Calculated properties

* InBi$_2$SbTe$_6$, freestanding sheet: PBE calculated bandgap energy 0.4 eV
* gold: EAM (force field) bulk modulus 180 GPa; vs expt.: bulk modulus 173.2 GPa (298 K, isothermal)
* Te$_2$V$_2$O$_9$ in Fdd2, no. 43: PBE calculated bandgap energy 2.1 eV; vs expt.: band gap 2.0 eV (single crystal, absorption edge)
* PdSO in R3m, no. 160: PBE+D3(BJ) (remark: doubtful) relative permittivity ε$_r$ (electronic contribution, averaged over directions) 14.34
* MoHfN$_2$ in P$\bar{6}$m2, no. 187: PBEsol second-order elastic constant C$_{13}$ 176.3 GPa, second-order elastic constant C$_{33}$ 665.9 GPa, second-order elastic constant C$_{44}$ 194.2 GPa, ν (Hill average) 0.242, longitudinal acoustic velocity (polycrystalline average) 7.008 km/s, isotropic aggregate V$_S$ 4.088 km/s
* cubic perovskite calcium zirconium trioxide: PBE calculated density 4.208 g/cc, mean nearest-neighbour (NN) spacing 2.239 Å, unit-cell parameter a 4.136 Å, avg. NN distance at the Zr site (6 neighbors) 2.068 Å; vs expt.: a = 4.02 Å (diffraction); CaZrO3 (perovskite type, Pnma): density 4.621 g/cm³ (X-ray cell volume)
* Mn$_2$MgTe$_3$ in P$\bar{3}$m1, no. 164: HSEsol calculated direct band gap 2.104 eV, largest atomic spin magnetic moment 4.462 μ_B
* B2 RuTi in Pm-3m: SevenNet-l3i5 (machine-learned potential) volume per atom 15 Å3/atom; vs expt.: volume 14.47 Å³/atom (diffraction)
* Y$_3$Si$_6$N$_{11}$ in P4bm, no. 100, at 1.5 GPa: GFN1-xTB (tight binding) volume per atom 13 Å3/atom
* Ga3AlN2P2 in Cm, +2.25% shear strain between [010] and [100]: PET-MAD-S 1.6 (machine-learned potential) strain energy E$_s$ 1.131 meV/atom, shear stress 1.083 GPa
* Sn$_3$Ge$_4$SeTe$_6$ in Cm, no. 8, -2% biaxial strain in the (001) plane: HSE06 calculated bandgap energy 0.3 eV
* ordered Ta$_{0.5}$Nb$_{0.5}$N in Imm2, no. 44, +3% biaxial strain in the (001) plane: rev-vdW-DF2 strain energy E$_s$ 45.90 meV/atom, direction-averaged in-plane stress σ$_{ip}$ (positive for tension) 21.28 GPa
* 4H-SiC in P63mc, +4.5% biaxial strain in the (0001) plane: GW (G0W0 from PBEsol) calculated bandgap energy 2.6 eV; vs expt.: unstrained SiC (4H, P63mc): band gap 3.26 eV (indirect)
* Pb$_3$STe$_2$ in I4/mmm, no. 139: LDA (remark: doubtful: the gap is so narrow that the bands may be inverted) hole eff. mass (directional harmonic avg.) 0.117 m0
* 4H-germanium in P6$_3$/mmc, no. 194: GFN1-xTB (tight binding) volume per atom 24 Å3/atom; vs expt.: Ge (Fd-3m): volume 22.63 Å³/atom (298 K, diffraction)
* Sr$_3$Ga$_3$Si$_2$TaO$_{14}$ in P321, no. 150: SevenNet-l3i5+D3(BJ) (machine-learned potential) bulk modulus 100 GPa
* InAl4P2As3 in R3m, +2% uniaxial strain along [0001]: LAK hole eff. mass (directional harmonic avg.) 0.329 m0
* Nb$_3$Hf$_2$N$_5$ in R$\bar{3}$m, no. 166, at 20 GPa: r2SCAN unit-cell parameter a 3.094 Å, c 37.86 Å, calculated density 11.21 g/cc, mean nearest-neighbour (NN) spacing 2.179 Å, d$_{min}$(Nb–first shell) 2.174 Å, longest Nb bond length in the first coordination shell 2.209 Å
* monoclinic CuAl₂B₆ in C2/m: optB88-vdW electronic density of states near the Fermi level (within about 0.2 eV) 0.174 states/eV per atom
* PdFe3 in Fm-3m: PET-OMat-S (machine-learned potential) volume per atom 13 Å3/atom; vs expt.: PdFe3 (Pm-3m): volume 13.91 Å³/atom (diffraction)
* PbSnAs2 in R3m: r²SCAN+rVV10 calculated bandgap energy 0.3 eV
* Ta$_2$LiRbO$_6$ in Pmm2, no. 25: MACE-MPA-0 (machine-learned potential) (remark: without LO-TO splitting) highest phonon wavenumber at q = 0 (without LO–TO splitting) 826 cm^-1
* CsGeFI$_2$ in Pm, no. 6: PET-MAD-S 1.6 (machine-learned potential) wavenumber of the lowest-lying optical phonon at the Brillouin zone centre (negative if imaginary) 15.85 cm^-1
* CuFe$_5$Se$_6$ in R$\bar{3}$, no. 148, +1.5% biaxial strain in the (0001) plane: r2SCAN magnetization M 1.3 Bohr magnetons per atom